Y2TaO5 (Pnma)
functional: r2SCAN meta-GGA
D_calc: 6.71 g/cm3
ΔE vs. competing phases: 124 meV/atom
cohesive energy: 7.28 eV atom⁻¹

PtSnO3(CO3) (P1)
functional: r2SCAN+rVV10
E_form: -1.14 eV atom⁻¹

tetragonal zirconium telluride ZrTe (I41md, No. 109)
functional: r2SCAN meta-GGA
magnetization M: 0.00 μB per atom

orthorhombic LiGeO2 (Pccn, No. 56)
functional: r2SCAN meta-GGA
magnetization M: 0.00 μB per atom

monoclinic CuAsF5 (P21/m, No. 11)
functional: r2SCAN+rVV10
theoretical direct gap E_g^dir: 1.09 eV

monoclinic scandium niobium oxide Sc2NbO5 (P21/c, No. 14)
functional: r2SCAN meta-GGA
E_form: -3.40 eV atom⁻¹

monoclinic zinc aluminum selenide ZnAl2Se4 (Cm, No. 8)
functional: r2SCAN meta-GGA
V/N: 28.9 Å3/atom
experiment: ZnAl2Se4 (I-4): volume = 23.58 Å³/atom (diffraction)

rhombohedral InGe3N3 (R-3, No. 148)
functional: r2SCAN meta-GGA
E_form: 0.06 eV atom⁻¹

monoclinic zinc aluminum telluride ZnAl2Te4 (P2, No. 3)
functional: r2SCAN+rVV10
D_calc: 4.88 g/cm3
cohesive energy: 3.22 eV atom⁻¹
experiment: ZnAl2Te4 (defect chalcopyrite (uncertain), I-4): density = 4.95 g/cm³

orthorhombic SbAs (Pbam, No. 55)
functional: r2SCAN with spin-orbit coupling
E_inv (r2SCAN, negative for inverted bands): -0.01 eV

orthorhombic CO (Pnma, No. 62)
functional: r2SCAN+rVV10
D_calc: 1.16 g/cm3
ΔE vs. competing phases: 691 meV/atom
cohesive energy: 5.63 eV atom⁻¹
experiment: CO (solid): density = 1030 kg/m³ (solid cryogen)

triclinic TeSO (P-1, No. 2)
functional: r2SCAN meta-GGA
E_form: -0.53 eV atom⁻¹

monoclinic strontium gallium bismuth arsenide SrGa2BiAs (Pm, No. 6)
functional: r2SCAN+rVV10
bulk modulus B_0: 45 GPa

CsK4GeO3(NH)(NH2) (P1), gap: HSE06, wavelength: 589, thickness: 500
functional: an independent-particle absorption spectrum (r2SCAN, shifted to HSE06's gap)
theoretical optical absorption edge minus bandgap: 0.52 eV
n at 589 nm: 1.72
refractive-index anisotropy at 589 nm: 0.028

L10 VPt
functional: r2SCAN meta-GGA
E_form: -0.64 eV atom⁻¹

triclinic AuGeSe3 (P-1, No. 2)
functional: r2SCAN+rVV10
D_calc: 6.35 g/cm3
ΔE vs. competing phases: 104 meV/atom
cohesive energy: 3.31 eV atom⁻¹

Cu5FeSc5CrO13 (P3m1)
functional: r2SCAN+U
D_calc: 4.64 g/cm3
ΔE vs. competing phases: 29 meV/atom

Sc2WO6 (P-31m)
functional: r2SCAN meta-GGA
D_calc: 6.05 g/cm3
ΔE vs. competing phases: 113 meV/atom
cohesive energy: 6.76 eV atom⁻¹

Y2HgS4 (I-4m2)
functional: HSE06 hybrid DFT
theoretical bandgap: 1.32 eV

cubic V2Mn6Ru16CuAl6Si (Fm-3m, No. 225)
functional: r2SCAN meta-GGA
magnetization M: 0.00 μB per atom

MgMn4Ir2Pt5 (P4/mmm)
functional: r2SCAN meta-GGA
V/N: 14.6 Å3/atom

monoclinic Ba3Sn3Bi4 intermetallic (Pm, No. 6)
functional: r2SCAN meta-GGA
D_calc: 6.92 g/cm3
ΔE vs. competing phases: 23 meV/atom
cohesive energy: 3.17 eV atom⁻¹
electronic DOS g(E_F): 0.32 per eV per atom

CaAlC2 (P21/m)
functional: r2SCAN+rVV10
E_form: -0.23 eV atom⁻¹

CaZr5C3 (P1)
functional: r2SCAN meta-GGA
V/N: 18.3 Å3/atom

monoclinic WCu intermetallic (P2/m, No. 10)
functional: r2SCAN meta-GGA
magnetization M: 0.00 μB per atom

InGa3N4 (I-42m)
functional: HSE06 hybrid DFT
theoretical bandgap: 2.15 eV
experiment: InGa3N4 (alloy, P63mc): band gap = 2.55 eV (film, 105 nm, 295 K, optical transmission)

rhombohedral indium ruthenium molybdenum selenide In2RuMoSe6 (R-3m, No. 166)
functional: r2SCAN+rVV10
V/N: 23.2 Å3/atom

monoclinic bismuth platinum oxide BiPtO4 (P2/m, No. 10)
functional: r2SCAN+rVV10
E_form: -0.92 eV atom⁻¹

VN (P63/mmc), (10-13) surface
functional: r2SCAN meta-GGA
surface energy γ: 2.87 J/m2

monoclinic iron hafnium zirconium nitride FeHf2ZrN5 (C2/m, No. 12)
functional: r2SCAN meta-GGA
D_calc: 8.69 g/cm3
ΔE vs. competing phases: 40 meV/atom
cohesive energy: 6.66 eV atom⁻¹
electronic DOS g(E_F): 0.04 per eV per atom

rhombohedral scandium indium nitride Sc4InN5 (R-3m, No. 166)
functional: r2SCAN meta-GGA
D_calc: 5.21 g/cm3
ΔE vs. competing phases: 42 meV/atom
cohesive energy: 5.97 eV atom⁻¹

monoclinic CoZn2In intermetallic (P21/c, No. 14)
functional: r2SCAN meta-GGA
D_calc: 7.50 g/cm3
ΔE vs. competing phases: 57 meV/atom
cohesive energy: 2.52 eV atom⁻¹
electronic DOS g(E_F): 0.17 per eV per atom